| formula | space group | case | functional | remark | volume [Å³ per atom] | experiment |
|---|---|---|---|---|---|---|
| nickel pyrovanadate | C2/c | - | PBEsol | not the ground state | 13 | Ni2V2O7 (P21/c): volume = 11.33 Å³/atom (diffraction) |
| La2AsSe | Pmmn | - | BEEF-vdW | - | 29 | - |
| Mg4ZnS4Se | P1 | - | PBEsol | - | 23 | - |
| Sc3ZrRu4 | C2/m | - | PBEsol | - | 16 | - |
| ScPd2Cd | Fm-3m | - | PBEsol | - | 17 | - |
| Co2Pd2Cu3 | Imm2 | +1% [100] uniaxial strain | r2SCAN | - | 13 | - |
| Nb5B6 | Cmmm | (100) biaxial strain, ε = -1.6% | r2SCAN | - | 11 | - |
| ScHfNi4Al2 | P-6m2 | - | PBEsol | - | 14 | - |
| BaSr3O3 | Imm2 | (001) biaxial strain, ε = -0.5% | HSE06 | - | 28 | - |
| UPt2P2 | P4/nmm | - | HISS | - | 17 | - |
| La2Pd2AlInGa4 | Pmm2 | - | PBEsol | - | 20 | - |
| C10H12Cl2AgN4O2 | P-1 | - | r2SCAN+D3(BJ) | - | 10 | - |
| Na3Ag3Bi2 | R-3m | - | HSE06 | - | 27 | - |
| Fe2AlB2 MAB phase | - | moments aligned in the same direction | LDA | doubtful | 9 | Fe2AlB2 (Cmmm): volume = 9.28 Å³/atom (diffraction) |
| Sc2Ni2Zn | Immm | (010) biaxial strain, ε = -2.25% | PET-OMAD-S (machine-learned potential) | - | 15 | - |
| ZrTiVN3 | P-3m1 | P-3m1 order with 33% unlike pairs | PBEsol | - | 10 | - |